DFT results

GGA-PBEsol gives MAX-phase V₂CGe a volume of 12 Å³ per atom.

MACE-MPA-0 (machine-learned potential) gives MgCu₂SnSe₂S₂ (space group #3) (1:1 superlattice) a volume of 23 Å³ per atom.

In the lab, Na2SiO3 (Cmc21) shows a volume of 12.58 Å³/atom (diffraction). SOGGA gives Na₂SiO₃ (space group #36) a volume of 13 Å³ per atom.

MACE-MPA-0 (machine-learned potential) gives CoIrAl₂ (space group #123) (1:1 superlattice) a volume of 13 Å³ per atom.

GGA-PBEsol gives Hf₃Zr₃N₂ (space group #155) (1:1 superlattice) a volume of 17 Å³ per atom.

PET-OMat-S (machine-learned potential) predicts that TaMoV₂C₂ (space group #6) has a volume of 12 Å³ per atom.

SevenNet-0 (machine-learned potential) predicts that SrNiRuSiGe (space group #115) (2:2 superlattice) has a volume of 18 Å³ per atom.

r²SCAN predicts that ZnSnAsP (space group #24) (1:1 superlattice) has a volume of 24 Å³ per atom.

PET-MAD-S 1.6 (machine-learned potential) gives Cu₂AlGaTe₄ (space group #7) (2:2 superlattice) a volume of 27 Å³ per atom.

MACE-MPA-0 (machine-learned potential) predicts that V₂Ru₃Ir₃ (space group #166) (1:1 superlattice) has a volume of 14 Å³ per atom.

HSE06 gives V2IrRh (space group Cmmm) (2 + 2 superlattice) a volume of 13 Å³ per atom.

GGA-PBEsol predicts that Ti₂Ru₃BiSb (space group #160) (1:1 superlattice) has a volume of 17 Å³ per atom.